{"formula": "Ti2TaSb", "sg": "P4/mmm", "xc": "optB88-vdW", "lowest q = 0 optical phonon frequency ν_opt (minus sign if imaginary) [1/cm]": 115.0}
{"formula": "tetragonal MoPtAl2", "sg": "P4/mmm", "case": "biaxial ε_∥ = -2%, (001) plane", "xc": "PBEsol", "remark": "without LO-TO splitting", "top zone-centre optical mode [1/cm]": 363}
{"formula": "tetragonal IrNiIn4", "sg": "P4/mmm", "case": "constrained to the IrNiSn4 lattice", "xc": "HSE06", "remark": "without LO-TO splitting", "top zone-centre optical mode [1/cm]": 177}
{"formula": "tetragonal TiTaMg2", "sg": "P4/mmm", "case": "constrained to the TiTaIn2 lattice", "xc": "PBEsol", "magnetic moment [μB per atom]": 0.2}
{"formula": "cubic Rh4Sn3Pb5", "sg": "P-43m", "xc": "MACE-MPA-0 (machine-learned potential)", "mean atomic volume [Å3/atom]": 24}
{"formula": "tetragonal BaHgF4", "sg": "P4/mmm", "xc": "r²SCAN+D3(BJ)", "median of the energy distribution of optical transitions [eV]": 11.87}
{"formula": "tetragonal Fr2NaScBr2Cl4", "sg": "I4/mmm", "case": "constrained to the Fr2AgScBr2Cl4 lattice", "xc": "PBEsol", "ε(0)": 8}
{"formula": "monoclinic Ag2SCl6", "sg": "C2/m", "xc": "r2SCAN", "lowest q = 0 optical phonon frequency ν_opt (minus sign if imaginary) [1/cm]": -25.77}
{"formula": "L10 TaIr", "xc": "PBEsol+SOC", "Θ_D (elastic) [K]": 327.5}
{"formula": "trigonal Mo3IrCuAl3", "sg": "P3m1", "xc": "r2SCAN", "phonon-limited basal-plane resistivity at 300 K [μΩ-cm]": 111.0, "c-axis resistivity due to electron-phonon scattering at 300 K [μΩ-cm]": 20.20, "e-ph coupling constant": 0.352, "electron mean free path λ (300 K) [nm]": 6.240}
{"formula": "tetragonal WFe4", "sg": "I4/mmm", "xc": "PET-OMat-S (machine-learned potential)", "shear modulus (VRH average) [GPa]": 77.51, "modulus of elasticity (Hill average) [GPa]": 204.8, "elastic stiffness constant C11 [GPa]": 247.3, "elastic stiffness constant C12 [GPa]": 157.5, "elastic stiffness constant C13 [GPa]": 162.1, "elastic stiffness constant C33 [GPa]": 263.5}
{"formula": "orthorhombic Mn4Zn3GaGe4", "sg": "Amm2", "xc": "r2SCAN", "magnetic moment [μB per atom]": 0.8}
{"formula": "ScAlN2", "sg": "P3m1", "case": "-0.8% biaxial strain in the (0001) plane", "xc": "HSE06", "calculated band-gap energy [eV]": 4.2}
{"formula": "orthorhombic IrAsTe", "sg": "Pmn21", "xc": "r²SCAN-L", "mean atomic volume [Å3/atom]": 21}
{"formula": "orthorhombic SnSi4C", "sg": "Imm2", "case": "at 8 gigapascals", "xc": "LDA", "mean atomic volume [Å3/atom]": 17}
{"formula": "Li2MoOF5", "sg": "Cm", "xc": "HSE06", "remark": "doubtful", "conduction-band effective mass [m_0]": 5.83}
{"formula": "orthorhombic LaCd", "sg": "Cmcm", "xc": "MACE-MPA-0 (machine-learned potential)", "remark": "without LO-TO splitting", "top zone-centre optical mode [1/cm]": 109}
{"formula": "tetragonal Mg3Zr", "sg": "P4/mmm", "xc": "PET-OMat-S (machine-learned potential)", "mean atomic volume [Å3/atom]": 22}
{"formula": "BaIr2BAs", "sg": "I4mm", "xc": "HSE06", "remark": "without LO-TO splitting", "top zone-centre optical mode [1/cm]": 481}
{"formula": "tetragonal C3Si5", "sg": "I-42m", "xc": "HISS", "calculated band-gap energy [eV]": 1.3}
{"formula": "tetragonal Lu2TiNbGe2", "sg": "P-4m2", "xc": "r2SCAN", "ρ [g cm⁻³]": 8.814, "average distance from each atom to its closest neighbor [Å]": 2.816, "unit cell dimension a [Å]": 3.990, "c-axis length [Å]": 7.526, "⟨d_NN⟩ (Lu site, 9-fold coordination) [Å]": 3.077}
{"formula": "trigonal Si2GeSn", "sg": "P3m1", "case": "at 0.5 gigapascals", "xc": "OFR2", "mean atomic volume [Å3/atom]": 24}
{"formula": "orthorhombic Mo4RhPt3", "sg": "Amm2", "xc": "vdW-DF-cx", "remark": "doubtful: it includes the strain energy of another functional's geometry", "ΔH_f [eV per atom]": -0.3}
{"formula": "L10 MnPd", "sg": "P4/mmm", "case": "-0.75% uniaxial strain along [110]", "xc": "TM", "mean atomic volume [Å3/atom]": 14, "experimental value": "unstrained MnPd (P4/mmm): volume = 14.84 Å³/atom (diffraction)"}